Benchmark for CaF2 (Fm-3m)

C12: calculated: HSE06+D3 47.4 GPa; rev-vdW-DF2 44 GPa; PET-MAD-S 1.6+D3(BJ) (machine-learned potential) 57.39 GPa; PBE 39.77 GPa; PBEsol 48.14 GPa; LDA 59.53 GPa; r2SCAN+D4 49.6 GPa; PBE+D3 42.8 GPa; HSE06 42.8 GPa; AM05 41.4 GPa; BEEF-vdW 31.6 GPa; r2SCAN+D3 50.5 GPa; r2SCAN 48.6 GPa; PBE0 43.2 GPa | expt.: 44 GPa (single crystal, 298 K, adiabatic); 44.8 GPa (single crystal); 45 GPa; 47 GPa (single crystal, 298 K)
Young's modulus: calculated: vdW-DF3-opt2 108 GPa; r2SCAN0 119 GPa; PET-MAD-S 1.6 (machine-learned potential) 87.8 GPa; PBEsol 108.9 GPa; PBE 98.49 GPa; HSE06 107 GPa; SCAN 116 GPa; r2SCAN+D4 116 GPa; r2SCAN 114 GPa; SevenNet-0 (machine-learned potential) 90.09 GPa; PBE0 108 GPa; LDA 123 GPa; LDA+U 122.5 GPa; HSEsol 116 GPa | expt.: 103 GPa; 110 GPa (295.5 K, Hill average of single-crystal constants)
Grüneisen parameter at 300 K: calculated: PBE 1.853; LDA 1.707; first-order quasi-harmonic phonons in HSE06 (with r2SCAN's k-mesh correction) 1.87; r2SCAN 1.654; PET-OMAD-S (machine-learned potential) 1.767; a learned potential, quasi-harmonic to first order, on a structure that the potential relaxed and DFT didn't 1.72; r2SCAN, quasi-harmonic to first order 1.77; PBEsol 1.786 | expt.: 1.723 (fluorite, 273.15 K)
Shear modulus: calculated: MS2 42.9 GPa; BEEF-vdW 35.6 GPa; PBE 38.2 GPa; PET-MAD-S 1.6+D3(BJ) (machine-learned potential) 31.1 GPa; PBE0 42.1 GPa; SCAN 44.8 GPa; BLYP 36.22 GPa; B3LYP 41.1 GPa; HSE06 41.8 GPa; r2SCAN 44.1 GPa; vdW-DF-cx 41.3 GPa; revPBE+D3 37.6 GPa; PBEsol 42.11 GPa; PET-OMAD-S (machine-learned potential) 43.43 GPa | expt.: 42 GPa (polycrystal); 42.7 GPa; 42.58 GPa (fluorite, 298 K, Hill average of single-crystal constants, pulse ultrasonic)
C11: calculated: r2SCAN 172 GPa; OFR2 172 GPa; PBEsol 166.4 GPa; HSE06 165 GPa; PBE 154 GPa; revPBE 142 GPa; PBE+D3 160 GPa; SevenNet-0 (machine-learned potential) 141.9 GPa; PET-MAD-S 1.6 (machine-learned potential) 148.6 GPa; MACE-MPA-0 (machine-learned potential) 139.3 GPa; r2SCAN+rVV10 176 GPa; LDA 186.2 GPa; r2SCAN0 177 GPa; PBE0 165 GPa | expt.: 166 GPa (cubic, single crystal, 298 K); 164.2 GPa (298 K, adiabatic); 164 GPa (fluorite, single crystal); 165 GPa (293 K)
Highest zone-center phonon (calculated without LO-TO splitting): calculated: rSCAN 331.7 cm⁻¹; BEEF-vdW 298 cm⁻¹; PBEsol 319.5 cm⁻¹; r2SCAN+D4 331 cm⁻¹; revTPSS 314 cm⁻¹; HSE06 318 cm⁻¹; LDA 339.4 cm⁻¹; SevenNet-0+D3(BJ) (machine-learned potential) 301.3 cm⁻¹; revPBE 292 cm⁻¹; PBE 306.9 cm⁻¹; vdW-DF3-opt2 324 cm⁻¹; PBE0 318 cm⁻¹; r2SCAN 328 cm⁻¹; PET-OMAD, harmonic, on a structure that the potential relaxed and DFT didn't 317 cm⁻¹ | expt.: 320 cm⁻¹ (fluorite, Raman spectroscopy); 323 cm⁻¹ (fluorite, single crystal, 300 K, Raman spectroscopy)